Calculations on NaInTe2 in I4/mcm, no. 140 with HSE06+D3 yield an average volume per atom of 29 Å3/atom. Experiment gives it a volume of 31.53 Å³/atom (diffraction).
With r2SCAN, we obtain for Ag2GeS3 in Cmc2_1, no. 36 an average volume per atom of 22 Å3/atom. Experimentally, it has a volume of 22.06 Å³/atom (diffraction).
Calculations on SrNi4Sn2 in I4/mcm, no. 140 with r2SCAN yield an average volume per atom of 17 Å3/atom.
Calculations on orthorhombic PbCl2 with r²SCAN+rVV10 yield an average volume per atom of 26 Å3/atom. When it is measured, the volume is 25.91 Å³/atom (diffraction).
With r²SCAN+rVV10, we obtain for InSn2S4 in P2_1/m, no. 11 an average volume per atom of 23 Å3/atom.
With r2SCAN, we obtain for AcMgGa2 in Pnma, no. 62 an average volume per atom of 25 Å3/atom.
Calculations on Bi7Cu16VO32 in C2, no. 5 with r²SCAN+U yield an average volume per atom of 11 Å3/atom.
Calculations on Sn4Sb2P in R-3m, no. 166 with r²SCAN+rVV10 yield an average volume per atom of 27 Å3/atom.
Calculations on BiGa17O18(AsO4)6 in P1 with r²SCANh yield an average volume per atom of 12 Å3/atom.
Calculations on PtSb15Si16Te48 in P1, no. 1 with r²SCAN+rVV10 yield an average volume per atom of 32 Å3/atom.
Calculations on Hg2In(BC4N4)3(CN)4 in P3m1, no. 156 with HSE06+D3 yield an average volume per atom of 18 Å3/atom.
With r²SCAN+rVV10, we obtain for Sc5Ni4Ge6 in Immm, no. 71 an average volume per atom of 16 Å3/atom.
With r²SCAN+rVV10, we obtain for CaTe3 in Cmcm, no. 63 an average volume per atom of 31 Å3/atom.
With r²SCAN+U, we obtain for Fe7Tc(PO4)8 in Pm an average volume per atom of 12 Å3/atom.
Calculations on Gd2HgS4 in Fd-3m, no. 227 with r2SCAN yield an average volume per atom of 26 Å3/atom.
Calculations on Cs16Ag7Nd8VBr48 in I4/mmm with HSEsol yield an average volume per atom of 36 Å3/atom.